First-principles data

At the DFT (PBEsol) level, the (100) surface of ZrHfSe4 (I-4m2) (10.5 Å film) shows a mean nearest-neighbor separation of 2.540 Å, a slab thickness between the outermost nuclei of 8.809 Å and a shortest nearest-neighbor distance of 2.463 Å.

At the DFT (PBEsol) level, a (010)-oriented surface of monoclinic Cd3MgS2Se2 (No. 8) (film thickness 6.3 Å) shows a calculated energy gap of 1.88 eV.

According to PBE+D3(BJ), a sheet of trigonal Ga2SSe (No. 156) (2L) (remark: doubtful) has an EA of 3.76 eV.

At the DFT (PBEsol) level, KSn2AsBr2 (P-6m2) shows an E_f of -0.78 eV per atom.

According to DFT (PBEsol), Ga3Al3N5P (P3m1) has a density of electronic states g(E) within roughly 0.4 eV on either side of the Fermi level of 0.064 states/eV per atom.

According to revPBE, a (111)-oriented surface of β-Co (film thickness 16.0 Å) (remark: doubtful: it includes the strain energy of another functional's geometry) has a surface energy σ of 2.23 J/m^2. Experimentally, Co (Fm-3m) has a mean surface energy of 1.95 J/m² (solid at melting point).

At the r2SCAN+SOC level, a (010)-oriented surface of orthorhombic Nb2Zr (No. 69) (film thickness 9.9 Å) shows a calculated energy gap of 0.00 eV.

According to PET-MAD-S 1.6 (machine-learned potential), hexagonal AlInSn2Sr2 (No. 186) has a transverse acoustic velocity vT in polycrystalline form of 2.203 km s⁻¹ and a Debye temperature from elastic wave velocities of 233.2 K.

According to PET-MAD-S 1.6+D3(BJ) (machine-learned potential), neutral hydrogen in an interstitial position (H_i) in monoclinic Al5As6Ga (No. 8) (36-atom host supercell, chemical potentials taken from the elemental phases) has a formation energy of 1.64 eV.

At the MACE-MPA-0+D3(BJ) (machine-learned potential) level, a neutral missing tungsten atom (v_W) (site 2 of 3) in orthorhombic MoS8W3 (No. 25) (24-atom host supercell, chemical potentials taken from the elemental phases) shows a formation energy of 4.78 eV.

At the DFT (PBEsol) level, Se substituting for P (next to 3 Al and 1 Ga) in GaAlP2 (P3m1) (2.78% Se) shows a lattice constant a of 3.858 Å, a cell length c of 6.332 Å, an average distance from the dopant site to its 4 nearest neighbors of 2.519 Å and a relative change in volume per atom of 0.522 %.

According to DFT (PBEsol), In2BrI (Amm2) has a B0 of 22 GPa.

According to DFT (PBE), carbon on a lattice site (C_Ni) in cubic Ni (No. 225) (sublattice concentration 1/27) has a density of electronic states g(E) within roughly 0.4 eV on either side of the Fermi level of 1.474 states/eV per atom, a spin polarization ratio near the Fermi energy of -60.42 %, a net spin magnetic moment per cell of 14.05 Bohr magnetons and a largest atomic spin magnetic moment of 0.688 Bohr magnetons.

At the PET-OMat-S (machine-learned potential) level, a neutral In vacancy (next to 4 As) in InAlAsSb (P3m1) (36-atom cell, from the pure elements) shows a formation energy of 2.89 eV.

At the HSE06 hybrid DFT level, a sheet of monoclinic BiSb3Te6 (No. 6) (layer number N = 1) shows an EA of 4.15 eV.

According to DFT (PBEsol), a (11-20)-oriented surface of rhombohedral Mg3Se4Zn (No. 166) (film thickness 3.8 Å) has a mean nearest-neighbor separation of 2.460 Å, a slab thickness between the outermost nuclei of 3.214 Å and a shortest nearest-neighbor distance of 2.240 Å.

At the DFT (PBEsol) level, a (100)-oriented surface of monoclinic N5Sc4Y (No. 12) (film thickness 18.6 Å) shows a surface energy σ of 3.07 J/m^2.

According to DFT (PBE), a (010)-oriented surface of orthorhombic O2Ti (No. 62) (film thickness 3.8 Å) has an E_vac − E_VBM of 7.81 eV. In the lab, O2Ti (anatase, I41/amd) shows an ionisation energy of 7.3 eV (valence band maximum relative to vacuum).

At the DFT (PBE) level, a (110)-oriented surface of tetragonal GeSiW (No. 107) (film thickness 11.5 Å) shows a density of electronic states g(E) within roughly 0.2 eV on either side of the Fermi level of 0.613 states/eV per atom.

At the DFT (PBE) level, the (001) surface of bcc Fe (Im-3m) (17.0 Å film) shows an electron work function of 3.88 eV. Experiment gives the (001) surface of Fe (Im-3m) a work function of 4.67 eV ((001) face).

At the MACE-MPA-0 (machine-learned potential) level, rhombohedral Li2NbO6Ta (No. 146) shows a Voigt–Reuss–Hill shear modulus of 68.49 GPa, a Hill Young's modulus EH of 169.2 GPa, an E_mix (ref. LiTaO3 and LiNbO3, both R3c) of -5.429 meV per atom, a Poisson's ratio from the Hill-averaged bulk and shear moduli of 0.235, a vL (polycrystal) of 5.836 km s⁻¹ and a transverse acoustic velocity vT in polycrystalline form of 3.435 km s⁻¹.

At the DFT (PBEsol) level, the (100) surface of Hf5ZrN6 (C2/m) (13.5 Å film) (remark: doubtful) shows a density of electronic states g(E) within roughly 0.2 eV on either side of the Fermi level of 0.310 states/eV per atom.

At the Stillinger-Weber (force field) level, a sheet of WMoTe2S2 shows an alloy formation energy referenced to the corresponding WMoTe4 and WMoS4 sheets of 67.58 meV per atom.

At the PBE+D3(BJ) level, a sheet of rhombohedral Cl2N2NbSb (No. 160) (2L) shows a mean nearest-neighbor separation of 2.314 Å, a geometric thickness (center to center of the outermost atoms) of 16.14 Å and an average interlayer spacing of 9.552 Å.